Simulation summary

crystal & symmetry & system & method & result & experiment \\
\hline
HfO2 & P42/nmc & at 12 GPa & PBEsol & lowest zone-center optical phonon frequency (negative if imaginary) 115.6 cm⁻¹ & - \\
trigonal GeSi$_{5}$ & P3m1 & +2.25% (0001) biaxial strain & Tersoff (force field) & lowest zone-center optical phonon frequency (negative if imaginary) 112.5 cm⁻¹ & - \\
WSe2 & - & sheet & revPBE & lowest zone-center optical phonon frequency (negative if imaginary) 167.2 cm⁻¹ & - \\
rhombohedral Sr$_{2}$N (distrontium nitride) & R$\bar{3}$m & +2.4% [0001] uniaxial strain & PET-OMAD-S (machine-learned potential) & lowest zone-center optical phonon frequency (negative if imaginary) 100.7 cm⁻¹ & - \\
tetragonal Ga$_{2}$AlAs$_{3}$ & I$\bar{4}$m2 & - & PBEsol & lowest zone-center optical phonon frequency (negative if imaginary) 69.25 cm⁻¹ & - \\
rhombohedral NaNCO & R3m & - & PBE & lowest zone-center optical phonon frequency (negative if imaginary) 112.6 cm⁻¹; mean high-frequency relative permittivity 2.143; n$_{∞}$ (orientational average) 1.464; birefringence Δn (n$_{e}$ − n$_{o}$) 0.258 & refractive index = 1.39 (powder, at 589 nm, in the basal plane, grain immersion) \\
tetragonal WO$_{3}$ (tungstia) & P4/nmm & -1.6% (001) biaxial strain & LDA & lowest zone-center optical phonon frequency (negative if imaginary) -133.8 cm⁻¹ & - \\
trigonal In$_{3}$GaSe$_{3}$S & P3m1 & +3% (0001) biaxial strain & r2SCAN+rVV10 & lowest zone-center optical phonon frequency (negative if imaginary) 20.63 cm⁻¹ & - \\
trigonal InAl$_{2}$P$_{2}$Sb & P3m1 & - & PET-MAD-S 1.6 (machine-learned potential) & lowest zone-center optical phonon frequency (negative if imaginary) 42.53 cm⁻¹ & - \\
CdS & P63mc & at 1.5 GPa & PBE & lowest zone-center optical phonon frequency (negative if imaginary) 32.94 cm⁻¹ & - \\
rhombohedral Mg$_{5}$S$_{4}$Se & R3m & - & PET-OMAD-S (machine-learned potential) & lowest zone-center optical phonon frequency (negative if imaginary) 38.13 cm⁻¹ & - \\
w-aluminium nitride & - & -2.25% uniaxial deformation along [11$\bar{2}$0], cell otherwise fixed & PBE & lowest zone-center optical phonon frequency (negative if imaginary) 230.9 cm⁻¹; mean high-frequency relative permittivity 4.505 & unstrained AlN (P63mc): electronic permittivity = 4.6 \\
monoclinic Al$_{4}$AsSb$_{2}$P & Pm & - & PET-OMat-S (machine-learned potential) & lowest zone-center optical phonon frequency (negative if imaginary) 35.30 cm⁻¹ & - \\
BaTeSe & Fmmm & - & PET-OMat-S (machine-learned potential) & lowest zone-center optical phonon frequency (negative if imaginary) -31.47 cm⁻¹ & - \\
hexagonal Ge$_{3}$Si & P6$_{3}$mc & - & PBE & lowest zone-center optical phonon frequency (negative if imaginary) 50.66 cm⁻¹ & - \\
AuAgCd6 & R-3m & - & PET-OMAD-S (machine-learned potential) & lowest zone-center optical phonon frequency (negative if imaginary) 33.05 cm⁻¹ & - \\